Simulation summary

PBE0 run on SiC (C2/m), -2.4% uniaxial strain along [100] finished: volume = 10.5 Å^3/atom; vs experimental value: unstrained SiC (R3m): volume = 10.36 Å³/atom (diffraction)
PET-OMat-S (machine-learned potential) run on Sc4Ga3N7 (R3m) (remark: without LO-TO splitting) finished: highest Γ-point phonon frequency = 652 1/cm
PBEsol run on BaCaSb (I4/mmm) finished: volume = 36.1 Å^3/atom
PBEsol run on KSr2NSe (P4/mmm) finished: lowest optical-branch frequency at the BZ center (negative for an imaginary mode) = -56.53 1/cm, reflectance R at λ = 589 nm = 19.26 %, real refractive index (589 nm) = 2.440, optical extinction coefficient at a wavelength of 589 nm = 0.505, real refractive index (193 nm) = 1.237, optical extinction coefficient at a wavelength of 193 nm = 1.242
r²SCAN run on NbTiSi (I4/mmm), in the unit cell of ZrTiSi finished: lowest optical-branch frequency at the BZ center (negative for an imaginary mode) = 99.57 1/cm
SG4 run on Sn7Si9 (R3m) finished: density of electronic states g(E) within roughly 0.4 eV on either side of the Fermi level = 0.163 states/eV per atom
r2SCAN+SOC run on Ti3Sn2S5Se5 (P3m1), 4 GPa finished: density of electronic states g(E) within roughly 0.4 eV on either side of the Fermi level = 0.231 states/eV per atom
r2SCAN+D4 run on Na3Ba2CaP2Sb (Amm2) finished: static dielectric constant ε0 = 21.2
WC run on Sr4BaO5 (I4/mmm) (remark: doubtful: it includes the strain energy of another functional's geometry) finished: formation energy per atom = -2.75 eV/atom
r²SCAN run on Ca3Al (Pm-3m) (remark: doubtful) finished: density of electronic states g(E) within roughly 0.2 eV on either side of the Fermi level = 1.237 states/eV per atom
r²SCAN run on Ba2TlTaO6 (Fm-3m) finished: static dielectric constant ε0 = 41.3
PBEsol run on Ca3S2Se (P-3m1) finished: volume = 23.4 Å^3/atom